Simulation summary

According to PET-OMAD-S (machine-learned potential), Al7As2InP3Sb3 [Pm] has a bulk modulus of 62 GPa. At the PBE0@PBE level, the chalcopyrite zinc tin phosphide(110) surface (8.0-Å-thick slab) shows an ionization energy of 5.95 eV. Measurements on ZnSnP2 (I-42d) find an ionisation energy of 5.2 eV. At the DFT (PBE) level, the (0001) surface of β-Sn3N4 [P63/m] (6.9 Å film) (remark: doubtful: it includes the strain energy of another functional's geometry) shows a surface energy of 1.31 J/m². According to optB88-vdW, a free-standing 2D crystal of Mo3Se4 [R-3m] (1-layer-thick film) has a work function of 5.03 eV. At the r2SCAN meta-GGA level, V_{B}^0 in FeB-type titanium monoboride (32-atom supercell, Ti-rich conditions) shows a formation energy of 1.70 eV. According to DFT (PBE), V_{Zn}^0 in KPZn [P6_3/mmc] (-1% biaxial strain in the (0001) plane, 24-atom supercell) (remark: doubtful) has a net spin moment of the cell of 0.175 μB and a largest spin moment on one atom of 0.019 μB. According to DFT (PBEsol), C5Hf2NbTa2 [Imm2] has a volume of 11.5 Å³ per atom. At the HSE06@PBE level, a neutral W-on-Mo antisite (next to 3 Se and 3 Te) in WMo3Se4Te4 [Imm2] (24-atom cell) shows a theoretical widest gap near the Fermi level of 1.129 eV and a theoretical gap between filled and empty levels of 1.129 eV.